With PET-MAD-S 1.6 (machine-learned potential), we obtain for BiCuCs2F6 in P4/mmm, #123 (remark: without LO-TO splitting) a highest Γ-point phonon frequency of 378 cm^-1.

Calculations on GaIn3Se3S in P3m1, #156 (external pressure of 8 GPa) with r2SCAN+rVV10 (remark: without LO-TO splitting) yield a highest Γ-point phonon frequency of 318 cm^-1.

Calculations on YLaS3 in P3m1, #156 (+0.5% [11-20] uniaxial strain) with MACE-MPA-0+D3(BJ) (machine-learned potential) (remark: without LO-TO splitting) yield a highest Γ-point phonon frequency of 286 cm^-1.

Calculations on VMnSr2O6 in P4/mmm, #123 with SevenNet-l3i5 (machine-learned potential) (remark: without LO-TO splitting) yield a highest Γ-point phonon frequency of 571 cm^-1.

With PW91, we obtain for w-InN (biaxial ε_∥ = +1%, (11-20) plane) (remark: without LO-TO splitting) a highest Γ-point phonon frequency of 518 cm^-1. In the lab, InN (F-43m) shows a highest zone-centre phonon of 457 cm⁻¹ (film, Raman scattering).

Calculations on HgZnSSe in R3m, #160 with PET-OMat-S (machine-learned potential) (remark: without LO-TO splitting) yield a highest Γ-point phonon frequency of 277 cm^-1.

Calculations on In4TeSe2S in P3m1, #156 with PBE+D3(BJ) (remark: without LO-TO splitting) yield a highest Γ-point phonon frequency of 245 cm^-1.

With DFT-PBEsol, we obtain for δ-WN in P-6m2, #187 (remark: without LO-TO splitting) a highest Γ-point phonon frequency of 483 cm^-1.

With PET-OMAD-S (machine-learned potential), we obtain for V2BiCuO7 in C2, #5 (remark: without LO-TO splitting) a highest Γ-point phonon frequency of 821 cm^-1.

With DFT-PBE, we obtain for BiLi3 in P6_3/mmc, #194 (-0.8% [0001] uniaxial strain) (remark: without LO-TO splitting) a highest Γ-point phonon frequency of 405 cm^-1.

With PET-OMat-S (machine-learned potential), we obtain for WGe in P-6m2 (remark: without LO-TO splitting) a highest Γ-point phonon frequency of 278 cm^-1.

Calculations on W3Zr4MoSi8 in Pm with MACE-MPA-0 (machine-learned potential) (remark: without LO-TO splitting) yield a highest Γ-point phonon frequency of 440 cm^-1.

With PET-OMat-S (machine-learned potential), we obtain for Pb4SnSeTe4 in Imm2 (remark: without LO-TO splitting) a highest Γ-point phonon frequency of 118 cm^-1.

Calculations on TiGa2InSb4 in Pmm2, #25 with PET-OMat-S (machine-learned potential) (remark: without LO-TO splitting) yield a highest Γ-point phonon frequency of 236 cm^-1.

With PET-OMAD-S (machine-learned potential), we obtain for YIn2AlN4 in I-4m2 (remark: without LO-TO splitting) a highest Γ-point phonon frequency of 569 cm^-1.

Calculations on B3BiAsSb in P3m1, #156 with DFT-PBEsol (remark: without LO-TO splitting) yield a highest Γ-point phonon frequency of 661 cm^-1.